{"compound": "Fr₂ScInCl₆ (francium scandium indium chloride)", "space_group": "Fm3̄m, cubic", "system": "neutral native francium interstitial, 30-atom supercell", "method": "PBEsol", "remark": "doubtful: the moment doesn't fit the electron count, so bands are partly filled on this k-mesh", "calculated largest eigenvalue gap in the neighborhood of the Fermi level [eV]": 2.018, "calculated occupied-unoccupied gap [eV]": 0.000}
{"compound": "Au-Cu-Bi compound Au₅CuBi", "space_group": "P4/mmm, tetragonal", "system": "substitutional silver impurity at the bismuth site, on 1 of 4 sublattice sites", "method": "PBEsol", "remark": "doubtful", "substitution energy E_sub [eV]": 0.3}
{"compound": "Ba-Pt-Ag compound Ba₄PtAg₂", "space_group": "P1̄, triclinic", "system": "neutral silver-on-platinum antisite defect, 35-atom supercell", "method": "HSE12s", "density of states N(E) averaged over approximately EF ± 0.4 eV [states/eV per atom]": 0.577}
{"compound": "Ti3Ru", "space_group": "Immm", "system": "(100) surface, 9.2 Å film", "method": "PBEsol", "density of states N(E) averaged over approximately EF ± 0.2 eV [states/eV per atom]": 1.338}
{"compound": "uranium arsenide", "space_group": "Fm3̄m, cubic", "system": "substitutional zinc impurity at the arsenic site, on 1 of 16 sublattice sites", "method": "LDA", "remark": "doubtful: it includes the strain energy of another functional's geometry", "substitution energy E_sub [eV]": 3.6}
{"compound": "Ag₄TeSeS₄", "space_group": "Cm, monoclinic", "method": "WC", "calculated band gap [eV]": 0.0}
{"compound": "CaCuO2", "space_group": "P4/mmm", "system": "Sc substituting for Ca, 1 in 8", "method": "r²SCAN+D3(BJ)-ATM+SOC", "density of states N(E) averaged over approximately EF ± 0.4 eV [states/eV per atom]": 0.162}
{"compound": "L12 Cu₃Ag", "space_group": "Pm3̄m, cubic", "method": "WC", "density of states N(E) averaged over approximately EF ± 0.2 eV [states/eV per atom]": 0.311}
{"compound": "GeSiO4", "space_group": "Cmmm", "system": "(010) surface, 15.3 Å film", "method": "HSE06", "calculated band gap [eV]": 4.4}
{"compound": "BaIn₂Te₄ (barium indium telluride)", "space_group": "I422, tetragonal", "system": "(100) slab, 12.7 Å thick layer", "method": "LDA", "E_vac − E_VBM [eV]": 5.6}
{"compound": "W5Ag", "system": "(010) film, about 14 Å thick ({100} on the underlying cubic axes), with Re for the outermost W", "method": "HSE06", "electron work function [eV]": 4.3}
{"compound": "Ba-Ca-Pd-Bi compound Ba₂CaPd₃Bi₄", "space_group": "P4̄m2, tetragonal", "system": "neutral vacancy on the palladium sublattice (5-fold site), 30-atom supercell", "method": "r²SCAN", "mean radial displacement of the defect's first coordination shell (positive outward) [Å]": -0.021, "largest displacement of a host atom [Å]": 0.090}
{"compound": "Hg₂SSe", "space_group": "I4̄2d, tetragonal", "system": "neutral native mercury interstitial, 32-site supercell, all Δμ = 0 relative to the elemental phases", "method": "PBEsol", "formation enthalpy [eV]": 1.7}
{"compound": "Na3MoCl6", "space_group": "P-31c", "system": "neutral Cl vacancy, 40-atom cell, from the pure elements", "method": "MACE-MPA-0 (machine-learned potential)", "formation enthalpy [eV]": 3.1}
{"compound": "Fr₂Pd₃Te₄ (francium palladium telluride)", "space_group": "Fmmm, orthorhombic", "system": "(110) slab, 11.9 Å thick layer", "method": "HSE06", "remark": "doubtful: it includes the strain energy of another functional's geometry", "surface energy γ [J m⁻²]": 0.5}
{"compound": "pyroxene-type GaBiO₃", "system": "substitutional arsenic impurity at the bismuth site, on 1 of 8 sublattice sites", "method": "HSE06", "calculated largest eigenvalue gap in the neighborhood of the Fermi level [eV]": 3.120, "calculated occupied-unoccupied gap [eV]": 3.120}
{"compound": "NiMg₂SO₃", "space_group": "Amm2, orthorhombic", "method": "BEEF-vdW", "V/N [Å^3/atom]": 12}
{"compound": "Ti-Nb-Co compound Ti₃Nb₃Co₇", "space_group": "R3m, rhombohedral", "system": "neutral cobalt-on-titanium antisite defect (site 2 of 3), 52-atom supercell", "method": "r²SCAN", "remark": "doubtful", "density of states N(E) averaged over approximately EF ± 0.4 eV [states/eV per atom]": 1.013, "spin polarization ratio near the Fermi energy [%]": -19.46, "net magnetic moment of the simulation cell (spin only) [μ_B]": 31.66, "largest local magnetic moment (spin contribution) [μ_B]": 1.807}
{"compound": "Sc5Al3", "space_group": "P4/mmm", "system": "(110) surface, 8.8 Å film", "method": "HSE06", "calculated band gap [eV]": 0.0}
{"compound": "Pd-In-Sn compound Pd₃InSn₂", "space_group": "C2/m, monoclinic", "system": "substitutional gallium impurity at the indium site, on 1 of 6 sublattice sites", "method": "r²SCAN", "substitution energy E_sub [eV]": 0.1}
{"compound": "Pd-Ni compound PdNi", "system": "slab model of the (001) surface, slab thickness ca. 9 Å, Miller indices {311} in the underlying cubic lattice, Cu substitution at the outermost Pd positions", "method": "PBEsol", "nearest-neighbor distance averaged over all atoms [Å]": 2.435, "distance between the outermost atomic planes [Å]": 6.781, "distance from a substituted site to the nearest host atom in the film [Å]": 2.388}
{"compound": "BeGeN2", "space_group": "Pna21", "system": "(100) surface, 12.9 Å film", "method": "optB86b-vdW", "E_vac − E_VBM [eV]": 5.7}
{"compound": "MnCo4", "space_group": "I4/m", "system": "(110) surface, 11.6 Å film", "method": "HSE06", "electron work function [eV]": 4.3}
{"compound": "Co₉Se₈ (cobalt selenide)", "space_group": "I4/mmm, tetragonal", "system": "neutral vacancy on the cobalt sublattice (7-fold site), 34-atom supercell", "method": "PBEsol", "density of states N(E) averaged over approximately EF ± 0.4 eV [states/eV per atom]": 0.551}
{"compound": "Cd4FeOSe4", "space_group": "I-4", "system": "(100) surface, 9.1 Å film", "method": "PBEsol", "net spin moment [μB/atom]": 0.4}
{"compound": "Sc₄PS₄", "space_group": "I4/m, tetragonal", "system": "neutral vacancy on the scandium sublattice, 36-atom supercell", "method": "HSE06", "density of states N(E) averaged over approximately EF ± 0.4 eV [states/eV per atom]": 0.133}
{"compound": "beta-B₃Si", "method": "HSE06", "a [Å]": 8.340, "length of lattice vector b [Å]": 12.53, "c [Å]": 6.196, "expt.": "a = 8.39, b = 12.564, c = 6.213 Å (295 K, powder X-ray diffraction, on the paper's own axes)"}
{"compound": "Ba-Sr-Ga-Sn compound Ba₂Sr₃Ga₅Sn", "space_group": "P6̄m2, hexagonal", "system": "neutral hydrogen at an interstitial site, 33-atom supercell", "method": "r²SCAN", "density of states N(E) averaged over approximately EF ± 0.4 eV [states/eV per atom]": 0.291}
{"compound": "In₇NP₆", "space_group": "Cm, monoclinic", "system": "substitutional arsenic impurity at the phosphorus site (site 3 of 3), on 1 of 12 sublattice sites", "method": "PBEsol", "calculated occupied-unoccupied gap [eV]": 0.000}
{"compound": "GaAl₅In₂Te₄S₄", "space_group": "Cm, monoclinic", "method": "HSE06+D3", "average bond length from Ga to its 4 closest atoms [Å]": 2.467, "average bond length from Al to its 4 closest atoms [Å]": 2.507}
{"compound": "karelianite (vanadium(III) oxide)", "system": "substitutional phosphorus impurity at the oxygen site, on 1 of 24 sublattice sites", "method": "PBEsol", "remark": "doubtful: the cell isn't fully relaxed", "density of states N(E) averaged over approximately EF ± 0.4 eV [states/eV per atom]": 0.578, "spin polarization ratio near the Fermi energy [%]": 26.11, "net magnetic moment of the simulation cell (spin only) [μ_B]": 16.34, "largest local magnetic moment (spin contribution) [μ_B]": 0.990}
{"compound": "RbK₂LaBr₆ (rubidium potassium lanthanum bromide)", "space_group": "R3, rhombohedral", "system": "substitutional barium impurity at the lanthanum site, on 1 of 4 sublattice sites", "method": "r²SCAN+D3(BJ)-ATM", "calculated largest eigenvalue gap in the neighborhood of the Fermi level [eV]": 4.465, "calculated occupied-unoccupied gap [eV]": 0.000}